Simulation summary

B2 PtZr / PW91 / average volume per atom: 19 Å3/atom; vs lab value: volume 18.13 Å³/atom (diffraction)
Mo<sub>2</sub>AlKO<sub>8</sub> (#164), at 1.5 GPa / DFT (PBEsol) / average volume per atom: 15 Å3/atom
HfN (#194) / DFT (PBE) / average volume per atom: 12 Å3/atom; vs lab value: HfN (Fm-3m): volume 11.53 Å³/atom (diffraction)
SnSi<sub>3</sub>C<sub>2</sub>Ge<sub>2</sub> (#35), at 5 GPa / PET-OMat-S (machine-learned potential) / average volume per atom: 16 Å3/atom
clinopyroxene MgGeO3 (C2/c), +3.6% uniaxial strain along [001] / PET-MAD-S 1.6 (machine-learned potential) / average volume per atom: 11 Å3/atom; vs lab value: unstrained MgGeO3 (C2/c): volume 10.88 Å³/atom (293 K, diffraction)
TaMoS<sub>2</sub>Se<sub>2</sub> (#187) / PBE+D3(BJ) / average volume per atom: 19 Å3/atom
příbramite (CuSbSe<sub>2</sub>) (#62), (001)-plane biaxial strain: -1.5% / DFT (PBE) / average volume per atom: 24 Å3/atom
Co<sub>9</sub>WTaTi (#156), +2.4% axial strain in the [0001] direction / PET-OMat-S (machine-learned potential) / average volume per atom: 12 Å3/atom
Fe2Pt3Ni3 (P4mm) / EAM (force field) / average volume per atom: 12 Å3/atom
3R-MoTe<sub>2</sub> / rev-vdW-DF2 / average volume per atom: 26 Å3/atom; vs lab value: MoTe2 (P63/mmc): volume 24.96 Å³/atom (diffraction)
ReMoS2Te2 (P3m1), +1.6% biaxial strain in the (0001) plane / PBE+D3(BJ) / average volume per atom: 20 Å3/atom
WNb<sub>2</sub>Ta<sub>2</sub>C<sub>5</sub> (#166), (0001)-plane biaxial strain: +1% / PET-MAD-S 1.6 (machine-learned potential) / average volume per atom: 11 Å3/atom